Simulation summary

| Crystal | Symmetry | Theory | Volume [Å³ per atom] | lab value |
|---|---|---|---|---|
| Sn2NiF6 | P-3 | DFT-r2SCAN | 14.6 | - |
| double perovskite La₂LiSbO₆ | - | DFT-HSE06 | 12.9 | volume = 12.81 Å³/atom (diffraction) |
| rutile WO₂ | P4₂/mnm | DFT-r2SCAN | 11.1 | WO2 (P21/c): volume = 11.09 Å³/atom (diffraction) |
| PtPd₅FeCr | Amm2 | DFT-r2SCAN | 14.6 | - |